Within GGA-PBEsol, tetragonal AgPdRb2F6 [I4/mmm] (-2% [001] uniaxial strain) is found to have an average DOS within approximately ±0.2 eV of the Fermi level of 0.373 states/eV per atom, a strain energy of 1.418 meV atom⁻¹ and a σ (uniaxial, tension positive) of -1.512 GPa.
Within SCAN, monoclinic BiGaMg10 [C2] (remark: doubtful: the k-mesh, or the interpolation on it, may be too coarse) is found to have an average DOS within approximately ±0.4 eV of the Fermi level of 0.406 states/eV per atom.
Pb2SnNbO6 [P4/mmm] was studied in GGA-PBEsol, where its volume per atom equals 13.6 Å3/atom.
Ga6SbAs5 [P3m1] (+1.5% biaxial strain in the (11-20) plane) was studied in SevenNet-l3i5 (machine-learned potential), where its strain energy equals 3.478 meV atom⁻¹ and its mean in-plane stress (negative in compression) equals 1.485 GPa.
Within DFT-LDA, hexagonal NiMnP [P-62m] (+1.6% isotropic strain within the (0001) plane) is found to have an average DOS within approximately ±0.2 eV of the Fermi level of 0.761 states/eV per atom, a spin polarization P close to the Fermi level of -48.24 % and a maximum local spin moment of 2.736 Bohr magnetons.
monoclinic ordered NiGe0.25Si0.75 [Pm] was studied in RPBE, where its volume per atom equals 12.9 Å3/atom.
A two-dimensional crystal of manganous chloride was studied in GGA-PBE, where its electron affinity χ equals 4.56 eV.
Within GGA-PBE, monoclinic VTaS5 [Pm] (under 6 GPa) is found to have a volume per atom of 19.1 Å3/atom.
orthorhombic ordered K2LiAs0.5P0.5 [Amm2] (-3% isotropic strain within the (001) plane) was studied in PET-OMAD-S+D3(BJ) (machine-learned potential), where its volume per atom equals 25.4 Å3/atom.
Within GGA-PBEsol, rammelsbergite (nickel diarsenide) is found to have an average DOS within approximately ±0.2 eV of the Fermi level of 0.427 states/eV per atom.
Within MACE-MPA-0 (machine-learned potential), cubic SnAgNi2 [Fm-3m] is found to have a lowest zone-center optical phonon frequency (negative if imaginary) of 129.8 cm⁻¹.
bcc nickel was studied in PW91, where its volume per atom equals 11.0 Å3/atom. Measurements on Ni (Fm-3m) find a volume of 10.94 Å³/atom (diffraction).
Within CHGNet 0.3.0 (machine-learned potential), MgIn3 [Pm-3m] is found to have a longitudinal wave velocity of the polycrystalline aggregate of 2.132 km/s, a transverse acoustic velocity vT in polycrystalline form of 0.377 km/s and a θD^el of 43.40 K.
CuPt-ordered InGaSb2 [R3m] (-0.75% biaxial strain in the (0001) plane) was studied in GGA-PBE (remark: without LO-TO splitting), where its top zone-centre optical mode equals 198 cm⁻¹.
monoclinic AlGa3In2P6 [Cm] (under 3 GPa) was studied in DFT-LDA (remark: doubtful: the average over energy may be far from the value at the Fermi level itself, and can even change the other way), where its average DOS within approximately ±0.4 eV of the Fermi level equals 0.285 states/eV per atom.
rhombohedral caesium lead chloride [R3m] was studied in GW (G0W0 from PBE), where its computed band gap Eg equals 3.34 eV.
Within PBE+D3, cubic perovskite caesium calcium chloride [Pm-3m] is found to have a Voigt–Reuss–Hill shear modulus of 16.62 GPa, a Young's modulus E in the Hill approximation of 41.71 GPa, a C11 of 58.61 GPa, a C12 of 13.28 GPa and a C44 of 13.48 GPa.
Within DFT-LDA, hexagonal InBC [P-6m2] (remark: without LO-TO splitting) is found to have a top zone-centre optical mode of 1004 cm⁻¹.
tetragonal Ag2YP2 [I4/mmm] was studied in GGA-PBE (remark: doubtful: it includes the strain energy of another functional's geometry), where its formation energy per atom equals -0.44 eV atom⁻¹.
Within r2SCAN meta-GGA, Pb2ZrSnO6 [P4mm] (P4mm order with 67% unlike pairs) is found to have a total energy with respect to the I4mm-ordered phase of 7.932 meV atom⁻¹.
Within GGA-PBE, tetragonal SnZrCa2O6 [I4/m] (remark: doubtful) is found to have a hole effective mass (harmonic mean over directions) of 1.508 mₑ.
orthorhombic ordered Sc0.625In0.375N [Pmm2] (under uniaxial strain of +2.4% in the [010] direction, other dimensions fixed) was studied in GGA-PBE (remark: doubtful), where its hole effective mass (harmonic mean over directions) equals 0.613 mₑ.
Within PBE0@PBE, BaPbZr2O6 [P4/mmm] is found to have a computed band gap Eg of 5.35 eV.
monoclinic ordered W0.5Mo0.5Se1.75Te0.25 [Pm] (+1.5% isotropic strain within the (100) plane) was studied in rev-vdW-DF2, where its lattice parameter along the a axis equals 6.833 Å, its b-axis lattice constant equals 3.384 Å, its cell parameter along the c axis equals 11.72 Å, its theoretical density equals 7.922 g/cc, its mean nearest-neighbour distance equals 2.565 Å and its shortest Te–neighbor distance in the first coordination shell equals 2.720 Å.